crystal, symmetry, case, theory, volume [Å³/atom], measured
MgPb2Se3, #164, -, PBEsol, 25.7, -
antifluorite Na2S, Fm-3m, -, LDA, 21.7, volume = 23.39 Å³/atom (diffraction)
AuHNaPS4, #1, -, r2SCAN, 23.4, -
HSbSe, #2, -, r²SCAN+rVV10, 22.0, -
SrTiO3, P21/m, +3% uniaxial strain along [001], PBEsol, 16.3, unstrained SrTiO3 (Pm-3m): volume = 11.91 Å³/atom (diffraction)
SnCd3SSe3, R3m, at 1.5 GPa, PBEsol, 22.1, -
YInOSe2, P4/nmm, -, r²SCAN+D3(BJ)-ATM, 21.0, -
GaInO4Zn, #160, -1% (11-20) biaxial strain, PBEsol, 11.5, -
BrH phase III, #36, at 1 GPa, r²SCAN+D4, 20.0, BrH (Cmc21) at ambient pressure: volume = 23.36 Å³/atom (diffraction)
Mg3Hg5S6Se2, P3m1, -, SG4, 25.2, -
tetragonal LaVO4, I41/amd, -, r2SCAN, 15.2, "LaVO4 (P21/c): volume = 13.90 Å³/atom (293 K, diffraction)"
Mg3NSb, #221, -, r2SCAN, 16.3, -
GePd6Si2, #174, -, PBEsol, 14.2, -
AlTaPt2, Pmm2, -, r²SCAN-L, 15.8, -
Mg4Sn3GeN8, P1, -, HSE06, 13.3, -
BiLi2Mg2Sb, #99, -, PBEsol, 24.2, -
Au2Ga2MgSr, #164, -, HSE06, 21.7, -
InN4ScY2, #47, -, r²SCAN+SOC, 13.4, -
Br6VZr, #162, at 3 GPa, r²SCAN+D3(BJ), 26.3, -
GaHf2Nb, #123, -, rSCAN, 19.0, -
CoPd3Si8, Cmmm, -, HSE06, 14.8, -
InAl3P2SbAs, Amm2, at 1.5 GPa, SG4, 23.5, -
NOIF4, I4cm, at 3 GPa, r²SCAN+D3(BJ), 14.3, -
BaGa3In, #119, +2% (001) biaxial strain, r2SCAN, 24.8, -